Computed values

HSE06 run on CrIrNi [No. 11], (010) surface plane, 10.4 Å thick film finished: calculated bandgap = 0.00 eV
HSE06 run on Ca2AsI [R-3m], (11-20) surface, 8.7 Å film finished: calculated bandgap = 1.92 eV
r2SCAN run on BeO [P63/m], (0001) surface, 6.9 Å film finished: calculated bandgap = 6.53 eV; vs measured: bulk BeO (wurtzite, P63mc): band gap 10.6 eV
HSE06 run on B3P2N [No. 63] finished: calculated bandgap = 0.34 eV
PBEsol run on Ta6PdPt [No. 200] finished: calculated bandgap = 0.00 eV
HSE03 run on ordered GaP0.5Sb0.5 [No. 26] finished: calculated bandgap = 0.71 eV
PBEsol run on Pb3S2Se [No. 11] (remark: doubtful: it relaxed to a cell whose proportions differ from the given one's by over 8%) finished: calculated bandgap = 0.17 eV
HSEsol run on half-Heusler ThRhSb, (110) surface plane, 7.0 Å thick film finished: calculated bandgap = 0.27 eV